Simulation summary

Rb<sub>2</sub>Br<sub>3</sub>ClF<sub>2</sub> in I4mm, gap: HSE06, wavelength: 589, thickness: 500 by an independent-particle absorption spectrum (r2SCAN, shifted to HSE06's gap) → computed height of the onset of absorption above the band gap 1.37 eV, spread of the onset of absorption between polarisations 1.32 eV, absorption coefficient at 589 nm 0.00 per μm, limiting solar efficiency of a film 500 nm thick 0.4 %, refractive index at 589 nm 1.82, birefringence at 589 nm 0.789
LiGe<sub>2</sub>As<sub>3</sub> in Imm2 by r²SCAN → density 4.53 g/cm³, energy above competing phases 40 meV/atom, cohesive energy 3.19 eV/atom, states at Fermi level 0.03 per eV per atom
Mg3Ga2Al4 in P-62m by linear response in PBEsol → electron-phonon coupling λ 0.39
NaBaOs<sub>4</sub>P<sub>4</sub> in Cmmm by PBEsol, at 300 K with vibrations → volume at 300 K with vibrations by PBEsol 19.08 Å³ per atom
Pb2CdO2Cl2 in C2/m by r2SCAN+rVV10 → volume 21.4 Å³ per atom
DyAl2Si2 in P-3m1 by r²SCAN → volume 19.9 Å³ per atom [measured: volume = 19.93 Å³/atom (diffraction)]
SiS<sub>2</sub> in P4<sub>2</sub>/nmc by r2SCAN+rVV10 → density 2.45 g/cm³, energy above competing phases 56 meV/atom, cohesive energy 4.35 eV/atom [measured: SiS2 (Ibam): cohesive energy = 4.21 eV per atom (heats of formation); SiS2 (orthorhombic, Ibam): density = 2.02 g/cm³]
Ca6SiN2Se in Cmmm by HSE06 → energy of formation -1.02 eV per atom